First-principles data

Formula, Space group, Case, Method, Remark, Volume [Å^3/atom], observed
TaRuZnNi, Pmmm, -, MACE-MPA-0 (machine-learned potential), -, 14.0, -
Ti2VGe6, C222, -, AM05, -, 15.0, -
WTa2S5Te, P3m1, -, HSE06+D3(BJ), -, 18.4, -
PtSi, P4/nmm, -, r2SCAN, -, 14.5, PtSi (Pnma): volume 14.79 Å³/atom (diffraction)
CdPbAs2, I-42d, -, SCAN+rVV10, -, 29.3, -
In3BP3Sb, Amm2, -, r²SCAN0, -, 23.3, -
CaCo2Si2, I4/mmm, -1.2% (001) biaxial strain, HSE06, -, 14.4, -
SnSe2O6, P2_1/c, -2.4% (100) biaxial strain, PBEsol, -, 14.6, -
Pt8NiPd, P4/m, -0.8% (001) biaxial strain, HSE06, doubtful, 14.9, -
Lu2AsTe, R3m, -, r2SCAN, -, 25.2, -
Au3Ag4, Immm, +2.4% [010] uniaxial strain, MACE-MPA-0 (machine-learned potential), -, 18.1, -
VW2Mo5, I4/mmm, -, r2SCAN, -, 15.4, -